{"compound": "CoNi5", "space_group": "C2/m, no. 12", "system": "biaxially strained by +2% in the (001) plane", "method": "DFT-PBEsol", "density of states within about 0.2 eV of the Fermi level [states/eV per atom]": 1.354, "spin polarisation near the Fermi level [%]": -75.96, "largest spin moment on one atom [μB]": 1.743, "energy relative to the unstrained cell [meV/atom]": 11.34, "mean in-plane stress, positive in tension [GPa]": 8.660}
{"compound": "TiTaO4", "space_group": "I-4m2, no. 119", "system": "biaxially strained by +0.8% in the (001) plane", "method": "LAK", "density of states within about 0.2 eV of the Fermi level [states/eV per atom]": 0.280, "spin polarisation near the Fermi level [%]": 76.10, "largest spin moment on one atom [μB]": 0.707}
{"compound": "Au2Ge", "space_group": "Fm-3m, no. 225", "system": "using the Au2Si cell parameters", "method": "AM05", "density of states within about 0.2 eV of the Fermi level [states/eV per atom]": 0.361, "mean Fermi velocity [10⁵ m/s]": 11.33}
{"compound": "Ca4RhSn3", "space_group": "Pmm2, no. 25", "method": "DFT-PBEsol", "remark": "doubtful: it relaxed to a cell whose proportions differ from the given one's by over 8%", "density of states within about 0.2 eV of the Fermi level [states/eV per atom]": 0.573}
{"compound": "ScPt5Sb", "space_group": "P4/mmm", "system": "at 1.5 GPa", "method": "DFT (r2SCAN)", "density of states within about 0.2 eV of the Fermi level [states/eV per atom]": 0.151}
{"compound": "Co2Si", "space_group": "P63/mmc, no. 194", "method": "DFT-PBEsol", "density of states within about 0.2 eV of the Fermi level [states/eV per atom]": 0.898}
{"compound": "CrP2Se6", "space_group": "R3, no. 146", "method": "DFT (r2SCAN)", "density of states within about 0.2 eV of the Fermi level [states/eV per atom]": 0.474, "largest spin moment on one atom [μB]": 2.945}
{"compound": "Os4FeGa5", "space_group": "P4/mmm, no. 123", "system": "biaxially strained by +0.8% in the (110) plane", "method": "DFT-PBEsol", "density of states within about 0.2 eV of the Fermi level [states/eV per atom]": 0.858, "spin polarisation near the Fermi level [%]": -16.62, "largest spin moment on one atom [μB]": 1.129, "energy relative to the unstrained cell [meV/atom]": 2.158, "mean in-plane stress, positive in tension [GPa]": 3.293}
{"compound": "MoSiC2", "space_group": "P-4m2, no. 115", "system": "at 7.5 GPa", "method": "DFT-PBEsol", "density of states within about 0.2 eV of the Fermi level [states/eV per atom]": 0.668, "mean Fermi velocity [10⁵ m/s]": 3.951}
{"compound": "GeHfS2Te2", "space_group": "P-3m1, no. 164", "method": "vdW-DF-C09", "density of states within about 0.2 eV of the Fermi level [states/eV per atom]": 0.294}
{"compound": "Pb4SO3", "space_group": "P-43m, no. 215", "method": "revTPSS", "density of states within about 0.2 eV of the Fermi level [states/eV per atom]": 0.224}
{"compound": "MgLaPd", "space_group": "C2/m, no. 12", "system": "at 2 GPa", "method": "BEEF-vdW", "density of states within about 0.2 eV of the Fermi level [states/eV per atom]": 0.864}
{"compound": "NbSn2S2Se4", "space_group": "P3m1, no. 156", "method": "MS2", "density of states within about 0.2 eV of the Fermi level [states/eV per atom]": 0.548}
{"compound": "Sc5Co4Cu", "space_group": "P4/mmm", "method": "PBEsol+SOC", "density of states within about 0.2 eV of the Fermi level [states/eV per atom]": 0.526}
{"compound": "VCu", "space_group": "P4/mmm, no. 123", "method": "DFT (r2SCAN)", "density of states within about 0.2 eV of the Fermi level [states/eV per atom]": 1.152, "mean Fermi velocity [10⁵ m/s]": 3.787, "shear modulus (Hill average) [GPa]": 55.94, "Young's modulus (Hill average) [GPa]": 152.1, "elastic constant C11 [GPa]": 242.3, "elastic constant C12 [GPa]": 120.0}
{"compound": "NbZrSTe3", "space_group": "P3m1, no. 156", "method": "r²SCAN+rVV10", "density of states within about 0.2 eV of the Fermi level [states/eV per atom]": 0.694}
{"compound": "LaSn", "space_group": "Cmcm, no. 63", "system": "+4.5% [100]/[010] shear strain", "method": "optB86b-vdW", "density of states within about 0.2 eV of the Fermi level [states/eV per atom]": 0.850, "mean Fermi velocity [10⁵ m/s]": 3.172}
{"compound": "rock-salt InP", "space_group": "Fm-3m", "system": "-1.5% biaxial strain in the (001) plane, other dimensions held", "method": "AM05", "density of states within about 0.2 eV of the Fermi level [states/eV per atom]": 0.528, "mean Fermi velocity [10⁵ m/s]": 7.451, "energy relative to the unstrained cell [meV/atom]": 5.828, "mean in-plane stress, positive in tension [GPa]": -3.312}
{"compound": "Mn2Fe3Ni5", "space_group": "P4/mmm, no. 123", "method": "WC", "density of states within about 0.2 eV of the Fermi level [states/eV per atom]": 1.075, "spin polarisation near the Fermi level [%]": 28.35, "largest spin moment on one atom [μB]": 2.510}
{"compound": "Nb4P5", "space_group": "I4/m, no. 87", "system": "(001) in-plane biaxial strain of +1%, no out-of-plane cell relaxation", "method": "GAM", "density of states within about 0.2 eV of the Fermi level [states/eV per atom]": 0.480}
{"compound": "Ti2Co3NiSi4", "space_group": "C222, no. 21", "method": "hybrid DFT (HSE06)", "density of states within about 0.2 eV of the Fermi level [states/eV per atom]": 0.372}
{"compound": "ZrHg2Sb", "space_group": "I-4m2", "system": "-2.4% biaxial strain in the (001) plane", "method": "hybrid DFT (HSE06)", "density of states within about 0.2 eV of the Fermi level [states/eV per atom]": 0.327, "mean Fermi velocity [10⁵ m/s]": 6.374, "energy relative to the unstrained cell [meV/atom]": 14.33, "mean in-plane stress, positive in tension [GPa]": -4.318}
{"compound": "AlB2-type TaB2", "space_group": "P6/mmm, no. 191", "system": "+3.6% strain along [11-20], no Poisson relaxation", "method": "DFT (LDA)", "density of states within about 0.2 eV of the Fermi level [states/eV per atom]": 0.346, "mean Fermi velocity [10⁵ m/s]": 8.366}
{"compound": "L12 FePt3", "space_group": "Pm-3m", "system": "+1.6% biaxial strain in the (001) plane", "experiment": "unstrained FePt3 (Cu3Au type, Pm-3m): ordered moment 3.3 μB (for Fe, 0 K, saturation moment)", "method": "DFT-PBEsol", "remark": "not the ground state", "density of states within about 0.2 eV of the Fermi level [states/eV per atom]": 1.194, "mean Fermi velocity [10⁵ m/s]": 3.013, "spin polarisation near the Fermi level [%]": -41.05, "largest spin moment on one atom [μB]": 3.211, "energy relative to the unstrained cell [meV/atom]": 6.900, "mean in-plane stress, positive in tension [GPa]": 4.618}
{"compound": "La4Ru4AlGa", "space_group": "C2, no. 5", "system": "biaxially strained by -2.4% in the (100) plane", "method": "DFT (r2SCAN)", "density of states within about 0.2 eV of the Fermi level [states/eV per atom]": 0.520, "energy relative to the unstrained cell [meV/atom]": 7.203, "mean in-plane stress, positive in tension [GPa]": -1.933}
{"compound": "MnPd2Al", "space_group": "I4/mmm, no. 139", "experiment": "MnPd2Al (phase not stated): ordered moment 4.4 μB (for Mn, disordered, neutron diffraction)", "method": "DFT-PBEsol", "density of states within about 0.2 eV of the Fermi level [states/eV per atom]": 0.369, "mean Fermi velocity [10⁵ m/s]": 5.189, "spin polarisation near the Fermi level [%]": -18.85, "largest spin moment on one atom [μB]": 3.639, "magnetocrystalline anisotropy (positive for an easy axis) [meV/atom]": -0.071, "magnetocrystalline anisotropy per volume (positive for an easy axis) [MJ/m³]": -0.805}
{"compound": "Heusler TiCo2Sn", "experiment": "ordered moment 1.03 μB (for Co, Moment per Co)", "method": "DFT (LDA)", "density of states within about 0.2 eV of the Fermi level [states/eV per atom]": 0.920, "mean Fermi velocity [10⁵ m/s]": 1.876, "spin polarisation near the Fermi level [%]": -16.74, "largest spin moment on one atom [μB]": 0.737}
{"compound": "TaTi2S2Se4", "space_group": "P3m1, no. 156", "method": "LDA+SOC", "density of states within about 0.2 eV of the Fermi level [states/eV per atom]": 0.463}
{"compound": "Ta2MnFeIr2Al2", "space_group": "P-4m2, no. 115", "method": "PBEsol+SOC", "density of states within about 0.2 eV of the Fermi level [states/eV per atom]": 0.234, "largest spin moment on one atom [μB]": 1.182, "largest orbital moment on one atom, in size [μB]": 0.013}
{"compound": "GeCSi6", "space_group": "Cmm2, no. 35", "method": "DFT (r2SCAN)", "density of states within about 0.2 eV of the Fermi level [states/eV per atom]": 0.030}
{"compound": "Nb2Co", "space_group": "P-3m1, no. 164", "method": "DFT (r2SCAN)", "density of states within about 0.2 eV of the Fermi level [states/eV per atom]": 0.760, "spin polarisation near the Fermi level [%]": 26.30, "largest spin moment on one atom [μB]": 1.583}
{"compound": "MoPt3", "space_group": "R-3m, no. 166", "method": "hybrid DFT (HSE06)", "density of states within about 0.2 eV of the Fermi level [states/eV per atom]": 0.584, "mean Fermi velocity [10⁵ m/s]": 7.034}